First-principles data

crystal & space group & system & method & result & measured \\
\hline
ReIrGeSi2 & Pbcn & temperature: 300 & Boltzmann equation in r2SCAN & r2SCAN direction-averaged lattice thermal conductivity κ_L at 300 K 5.22 W/mK; lattice contribution to the thermal conductivity along the least conducting axis at 300 K, calculated by solving the BTE with the r²SCAN functional 4.78 W/mK; highest-to-lowest directional ratio of lattice thermal conductivity κ_l at 300 K obtained by solving the BTE with r2SCAN force constants 1.23; mode-averaged phonon linewidth normalized by frequency at 300 K with the r2SCAN meta-GGA 1.3 %; off-diagonal fraction κ_OD/κ_L at 300 K (BTE, r2SCAN) 6.00 % & - \\
Tl₂Pb₂O₃ & C2/c, No. 15 & temperature: 300 & Boltzmann equation in r2SCAN & r2SCAN direction-averaged lattice thermal conductivity κ_L at 300 K 0.85 W/mK; lattice contribution to the thermal conductivity along the least conducting axis at 300 K, calculated by solving the BTE with the r²SCAN functional 0.56 W/mK; highest-to-lowest directional ratio of lattice thermal conductivity κ_l at 300 K obtained by solving the BTE with r2SCAN force constants 2.34; average relative linewidth ⟨Γ/ω⟩ at 300 K from the r2SCAN phonon Boltzmann equation 6.32 %; off-diagonal fraction κ_OD/κ_L at 300 K (BTE, r2SCAN) 27.78 % & - \\
Li₂SiO₃ & Cmc2₁, No. 36 & temperature: 300 & Boltzmann equation in r2SCAN & r2SCAN direction-averaged lattice thermal conductivity κ_L at 300 K 13.3 W/mK; lattice contribution to the thermal conductivity along the least conducting axis at 300 K, calculated by solving the BTE with the r²SCAN functional 11.24 W/mK; highest-to-lowest directional ratio of lattice thermal conductivity κ_l at 300 K obtained by solving the BTE with r2SCAN force constants 1.41; average relative linewidth ⟨Γ/ω⟩ at 300 K from the r2SCAN phonon Boltzmann equation 1.40 %; off-diagonal fraction κ_OD/κ_L at 300 K (BTE, r2SCAN) 4.00 % & - \\
bromellite (BeO) & - & temperature: 300 & Boltzmann equation in r2SCAN & r2SCAN direction-averaged lattice thermal conductivity κ_L at 300 K 379.7 W/mK; lattice contribution to the thermal conductivity along the least conducting axis at 300 K, calculated by solving the BTE with the r²SCAN functional 373.05 W/mK; highest-to-lowest directional ratio of lattice thermal conductivity κ_l at 300 K obtained by solving the BTE with r2SCAN force constants 1.03; average relative linewidth ⟨Γ/ω⟩ at 300 K from the r2SCAN phonon Boltzmann equation 0.18 %; off-diagonal fraction κ_OD/κ_L at 300 K (BTE, r2SCAN) 0.03 % & thermal conductivity 370 W/(m K) (300 K) \\